Task: estimate the GW (G₀W₀@r²SCAN) result for Bi4SSeTe4 (P2/m) (uniaxially strained by -2.25% along [010], zero transverse strain).
Answer: calculated bandgap 0.70 eV

Task: estimate the DFT-r2SCAN result for CaFeRaSe6Sr (F-43m).
Answer: density 5.268 g/cc, mean nearest-neighbor separation 2.705 Å, unit-cell edge length a 10.37 Å and average first-shell bond length around the Se site 2.422 Å

Q: What does MACE-MPA-0 (machine-learned potential) give for CrFe3 (Pmmn)?
A: The bulk modulus is 109 GPa.

Task: estimate the DFT-PBEsol result for ScSe4Tl2Y (P-1) (atomic ordering with P-1 symmetry).
Answer: mean atomic volume 26.3 Å³ per atom

Task: estimate the DFT-PBEsol result for AuNb8Ni3 (C2/m).
Answer: electronic DOS in a window of about ±0.4 eV centered on the Fermi energy 0.780 states/eV per atom, Hill-averaged shear modulus GH 72.20 GPa, VRH-averaged elastic modulus E 193.0 GPa, Poisson's ratio (Voigt–Reuss–Hill average) 0.337, longitudinal wave velocity of the polycrystalline aggregate 5.444 km s⁻¹ and polycrystalline shear wave velocity 2.701 km s⁻¹

Q: What does PBEsol+SOC give for AgH6MnNa (F-43m)?
A: The highest spin magnetic moment among all atomic sites is 2.872 Bohr magnetons and the largest orbital moment magnitude on any atom is 0.010 Bohr magnetons.

Q: What does DFT-r2SCAN give for NiRhAl4 (P3m1) (remark: doubtful)?
A: The electronic DOS in a window of about ±0.2 eV centered on the Fermi energy is 0.404 states/eV per atom.

Task: estimate the HISS result for Ag2MgSSnTe3 (Cc) (keeping the Ag2CdSnSTe3 lattice).
Answer: calculated bandgap 1.20 eV

Q: What does MACE-MPA-0+D3(BJ) (machine-learned potential) give for O3Sc2 (R-3)?
A: The mean atomic volume is 12.3 Å³ per atom.
When O3Sc2 (Ia-3) is measured, the volume is 11.80 Å³/atom (diffraction).

Q: What does SevenNet-0 (machine-learned potential) give for Cu3Ag2In (C2) (remark: doubtful: it relaxed to a cell whose proportions differ from the given one's by over 8%)?
A: The E_form is 0.06 eV atom⁻¹.

Q: What does DFT-HSE06 give for Cd5FeY (P4/mmm) (ε_biax = -0.8% in the (110) plane) (remark: not the ground state)?
A: The calculated bandgap is 0.00 eV.

Task: estimate the DFT-HSE06 result for Pb2CdS2Se (Imm2) (+0.75% shear strain between [001] and [100]).
Answer: mean nearest-neighbor separation 2.795 Å, shortest S nearest-neighbour distance 2.682 Å and longest S–X distance (X = first-shell neighbor) 3.090 Å

Q: What does DFT (LDA) give for Y2ScZn6Al6 (Fmmm) (+2.4% uniaxial strain along [001])?
A: The electronic DOS in a window of about ±0.4 eV centered on the Fermi energy is 0.302 states/eV per atom.

Q: What does OFR2 give for Co7Sn (Fm-3m) (remark: doubtful)?
A: The electronic DOS in a window of about ±0.2 eV centered on the Fermi energy is 0.995 states/eV per atom.

Task: estimate the DFT-PBEsol result for M'-type O4TaY (shear strain of +2.4% between the [010] and [001] directions).
Answer: directionally averaged hole effective mass (harmonic mean) 1.836 m₀, total energy per atom referenced to zero strain 1.366 meV/atom and shear stress 1.506 GPa

Task: estimate the r²SCAN+rVV10 result for HfNbSe3Te (P3m1).
Answer: electronic DOS in a window of about ±0.2 eV centered on the Fermi energy 0.456 states/eV per atom, Hill-averaged shear modulus GH 25.76 GPa, VRH-averaged elastic modulus E 62.47 GPa, C11 122.1 GPa, C12 25.53 GPa and C13 9.67 GPa

Q: What does DFT-PBEsol give for KLiAuAs (R3m)?
A: The electronic DOS in a window of about ±0.2 eV centered on the Fermi energy is 0.076 states/eV per atom.

Task: estimate the DFT-PBEsol result for Ca4Hf3O10 (I4/mmm).
Answer: directionally averaged hole effective mass (harmonic mean) 1.350 m₀

Q: What does PET-MAD-S 1.6 (machine-learned potential) give for Mg4SSeTe2 (P1)?
A: The bulk modulus is 43 GPa.

Q: What does DFT-HSE06 give for Bi2ScSe4 (R-3m)?
A: The calculated bandgap is 0.00 eV.

Q: What does DFT-r2SCAN give for CSi7 (Pm) (pressurized to 10 GPa)?
A: The electronic DOS in a window of about ±0.2 eV centered on the Fermi energy is 0.067 states/eV per atom.

Task: estimate the DFT-r2SCAN result for MgPbS2 (Pmc21).
Answer: directionally averaged hole effective mass (harmonic mean) 0.907 m₀

Q: What does DFT-r2SCAN give for Li3Mg (I4/mmm)?
A: The density is 0.935 g/cc, the mean nearest-neighbor separation is 3.022 Å, the unit-cell edge length a is 4.274 Å, the c lattice constant is 8.779 Å and the average Li-site bond length (12 nearest neighbors) is 3.050 Å.

Q: What does DFT-r2SCAN give for N2NbTiZr2 (Amm2)?
A: The mean atomic volume is 14.5 Å³ per atom.

Task: estimate the DFT-PBEsol result for O6Sb2Zn (C2/m) (pressurized to 15 GPa).
Answer: mean atomic volume 10.9 Å³ per atom
As measured, O6Sb2Zn (P42/mnm) at ambient pressure has a volume of 11.19 Å³/atom (diffraction).

Q: What does DFT-r2SCAN give for Ta6FeAlGa (P-6) (+0.5% uniaxial strain along [0001])?
A: The mean atomic volume is 16.6 Å³ per atom.

Task: estimate the BEEF-vdW result for AsC2CdNb4 (P-6m2).
Answer: E_form -0.51 eV atom⁻¹

Q: What does DFT-PBEsol give for Ta2Ir2Al (P4/mbm) (on the lattice of Ta2Co2Al)?
A: The electronic DOS in a window of about ±0.2 eV centered on the Fermi energy is 0.477 states/eV per atom.

Q: What does PET-OMAD-S (machine-learned potential) give for 36H-CSi (+4.5% uniaxial deformation along [0001])?
A: The mean atomic volume is 10.7 Å³ per atom.
Measurements on unstrained CSi (P3m1) find a volume of 10.33 Å³/atom (diffraction).

Q: What does DFT-PBEsol give for CLi2P2 (I4/mmm) (remark: doubtful)?
A: The conduction-band effective mass is 0.31 m₀.

Q: What does DFT-PBEsol give for CuNi3S4 (P-43m)?
A: The density is 4.920 g/cc, the mean nearest-neighbor separation is 2.208 Å, the unit-cell edge length a is 4.989 Å and the average Cu-site bond length (4 nearest neighbors) is 2.269 Å.

Q: What does DFT (LDA) give for La2PdZnAs2O2 (P-4m2)?
A: The calculated bandgap is 0.00 eV.